Crystal & Space group & Functional & Result & observed \\
\hline
CaPb3Br8 & R-3m & HSE & computed least direct gap 3.45 eV & - \\
anti-Ruddlesden-Popper Ca$_4$Sb$_2$O & - & r²SCAN & computed least direct gap 1.54 eV & - \\
KLaTi$_2$O$_6$ & R3 & HSE & computed least direct gap 3.83 eV & - \\
KZn(BH4)Cl2 & P2_1/m & HSE & computed least direct gap 6.54 eV & - \\
TlNbOF$_4$ & P2$_1$/c & HSE & computed least direct gap 5.05 eV; computed band gap with spin-orbit coupling 4.94 eV & - \\
BaTaO2N & Pmc21 & HSE & computed least direct gap 2.64 eV; computed band gap with spin-orbit coupling 2.52 eV & BaTaO2N (Pm-3m): optical gap = 1.9 eV (powder, optical absorption edge) \\
KNaMgTiO$_4$ & I$\bar{4}$ & GGA-PBEsol & computed least direct gap 4.22 eV & - \\
MgHfN$_2$ & R$\bar{3}$m & HSE & computed least direct gap 3.48 eV; density 8.55 g/cm³; energy above competing phases 14 meV/atom & - \\
BiTaO$_4$ & C2/c & HSE & computed least direct gap 4.36 eV & BiTaO4 (P-1): band gap = 2.77 eV (powder, UV-visible diffuse reflectance) \\
LiSCN & Cmcm & r2SCAN+rVV10 & computed least direct gap 3.84 eV & - \\
AgP$_8$I & Pc & HSE & computed least direct gap 1.10 eV; computed band gap with spin-orbit coupling 1.10 eV & - \\
CaC$_2$O$_2$N$_2$ & R3c & HSE & computed least direct gap 5.43 eV; density 2.63 g/cm³; energy above competing phases 14 meV/atom & - \\